DFT results

[r2SCAN] beta-W-type Nb3In, (1 0 0) surface plane: WF = 3.92 eV
[r2SCAN] CuAg5 (#123), (1 0 3) surface plane: WF = 4.45 eV
[r2SCAN] NpNi4Pt (#216), (1 0 0) surface plane: surface energy per unit area = 2.00 J/m^2
[r2SCAN] Ta7Nb8SnC16 (#2), spin-restricted: mass per unit volume = 10.64 g/cm3, crystal binding energy relative to isolated atoms = 7.75 eV atom⁻¹, density of states at the Fermi level = 0.317 per eV per atom
[HSE06 with spin-orbit coupling] ordered InSb0.75As0.25 (#215): E_g (HSE06+SOC) = 0.00 eV
[r²SCAN+rVV10] MgTi3N4 (#139), (1 0 0) surface plane: surface energy per unit area = 1.66 J/m^2
[r2SCAN] Sm2FeIr3 (#166) (remark: 4f moments left out): largest atom-resolved magnetic moment = 2.98 μ_B, J_s = 0.00 T, magnitude of the spin polarisation P at the Fermi energy = 0.00 %, min(E_non-FM) − E_FM = -39 meV per magnetic atom
[HSE06] AlSnO(BO3) (#62): computed min. direct gap = 3.74 eV, mass per unit volume = 4.59 g/cm3, ΔE vs. competing phases = -9 meV atom⁻¹ [measured: band gap = 3.69 eV (powder, UV/Vis diffuse reflectance)]
[r2SCAN] CsCl-type MgPd (#221), interstitial H atom (remark: in a cell of 8 atoms): H binding energy (one added atom) = -0.17 eV, change in cell volume induced by one extra hydrogen atom = 4.4 Å^3
[BEEF-vdW against the same mixture relaxed again] Tb2Ni2Sn (#71), compare: mixture: formation energy from competing phases (BEEF-vdW) = -15 meV atom⁻¹
[r²SCAN+rVV10] Ti4SnSe8 (R-3m): mass per unit volume = 5.04 g/cm3, ΔE vs. competing phases = 42 meV atom⁻¹, crystal binding energy relative to isolated atoms = 4.61 eV atom⁻¹, density of states at the Fermi level = 0.50 per eV per atom
[r2SCAN] Sc3TlN (#221), (3 1 0) surface plane: WF = 3.15 eV